Simulation summary

formula & symmetry & functional & result & experiment \\
\hline
β-Zr (100) & - & r²SCAN & surface energy 1.50 J/m² & Zr (α (hcp), P63/mmc): mean surface energy = 1.9 J/m² \\
Cd$_{2}$SF$_{2}$ (01$\bar{1}$3) & P$\bar{3}$m1 & r2SCAN+rVV10 & surface energy 0.73 J/m² & - \\
KAgO & I4/mmm & r²SCAN & formation energy -0.89 eV per atom & - \\
crystal of germanium grown at 720 °C with aluminum impurities at a density of 10^20.2 cm⁻³ & - & HSE (25% exact exchange in Si, 33% in Ge) defect energies with mass action & log10 of the holes per cm³ 20.20; supersaturation -0.179 eV & - \\
ThW$_{2}$O$_{8}$ & I4/m & r²SCAN & formation energy -2.81 eV per atom & ThW2O8 (phase not stated): formation enthalpy = -710.8 kcal/mol \\
AcThB$_{2}$C$_{2}$ & P2/m & r²SCAN & density 8.30 g/cm³; energy above competing phases 63 meV/atom; cohesive energy 6.59 eV/atom; states at Fermi level 0.37 per eV per atom & - \\
Na-doped CuI (10^16.5 cm⁻³) grown at 190 °C with an anion share of 0.75 & - & VASP (PBEsol with hybrid band edges) & log10 of the holes per cm³ 18.59; log10 of the compensating charge per cm³ 16.27; log10 of the solubility per cm³ 15.54; supersaturation 0.0883 eV & - \\
LaBi$_{2}$O$_{4}$I & P4/mmm & HSE06+D3 & volume 18.5 Å³ per atom & volume = 19.32 Å³/atom (diffraction) \\
Pt$_{2}$ZrAl (331) & Fm$\bar{3}$m & r²SCAN & surface energy 1.38 J/m² & - \\
Y3Cu4Si4 & Immm & r²SCAN & density 5.71 g/cm³; energy above competing phases 13 meV/atom; cohesive energy 4.92 eV/atom; states at Fermi level 0.20 per eV per atom & - \\
ThNF & Pnma & r²SCAN & shear modulus 43 GPa; Young's modulus 115 GPa & - \\
Ba$_{4}$Pd$_{11}$Cd$_{2}$ & R$\bar{3}$m & r²SCAN & density 8.74 g/cm³; energy above competing phases 77 meV/atom; cohesive energy 3.76 eV/atom; states at Fermi level 0.32 per eV per atom & - \\
MgCoAs & Pnma & GGA-PBEsol & density 6.12 g/cm³; states at Fermi level 0.65 per eV per atom & - \\
configuration 010336 of the (+1 C, +2 Si, −2 Zr) defect in m-ZrO$_{2}$ & - & our DFT code (PBEsol) & energy from the start -0.75 eV & - \\
ReRh$_{2}$Ir & P3m1 & r²SCAN & density 17.20 g/cm³; cohesive energy 6.52 eV/atom; states at Fermi level 0.986 per eV per atom & - \\
LiInO$_{2}$ & R$\bar{3}$m & r²SCAN & density 5.86 g/cm³; energy above competing phases 19 meV/atom; cohesive energy 4.35 eV/atom & - \\